tetragonal ZrH₂, -3.6% uniaxial strain along [100] by r2SCAN meta-GGA → volume per atom 9 Å^3/atom; vs observed: unstrained ZrH2 (I4/mmm): volume 9.13 Å³/atom (diffraction)
hexagonal ReB₂, +0.5% uniaxial strain along [0001] by r2SCAN meta-GGA → DOS near EF (about ±0.2 eV) 0.201 states/eV per atom, ΔE vs. the undeformed cell 0.727 meV atom⁻¹, σ (uniaxial, tension positive) 5.220 GPa
trigonal Al3 N1 P2 [P3m1] by DFT (PBE) (remark: doubtful: the gap is so narrow that the bands may be crossed or inverted) → calculated minimum direct energy gap 0.088 eV
rhombohedral In1 N2 Sc1 [R3m], at 5 GPa by PET-MAD-S 1.6 (machine-learned potential) → κl,avg (300 K) 64.20 W/(m K), 300 K lattice thermal conductivity (LTC) transverse to the c axis 74.41 W/(m K), c-axis κ_lat at room temperature 43.78 W/(m K), κl,avg (300 K, no isotope scattering) 64.52 W/(m K)
2H-ZnS by HSE06 hybrid DFT → calculated minimum direct energy gap 3.559 eV; vs observed: band gap 3.91 eV (2H, 2 K, gap at Gamma)
trigonal C2 Pt1 Rb2 [P3̄m1], on the lattice of Cs2PtC2 by DFT (PBEsol) → lowest optical phonon frequency at Γ (imaginary shown as negative) 29.80 1/cm
monoclinic Co3 Li2 Na1 O6 [C2/m] by DFT (PBEsol) → volume per atom 8 Å^3/atom
AlBN2 [R3m], +0.5% uniaxial strain along [0001] by DFT (PBEsol) → calculated VBM–CBM gap 3.0 eV
trigonal C2 Hf1 Si1 [P3m1] by TPSS → calculated VBM–CBM gap 1.2 eV
rhombohedral B6 Hf2 Mg1 [R3̄m] by PET-OMAD-S (machine-learned potential) → formation energy per atom -0.7 eV per atom
Ag [Fm-3m] by DFT (PBE) → volume per atom 18 Å^3/atom; vs observed: volume 17.06 Å³/atom (diffraction)
trigonal Al3 Co1 Ir2 [P3̄m1] by LAK (remark: doubtful: it includes the strain energy of another functional's geometry) → alloy formation enthalpy from the Pm3̄m parent compounds CoAl and IrAl -18.25 meV atom⁻¹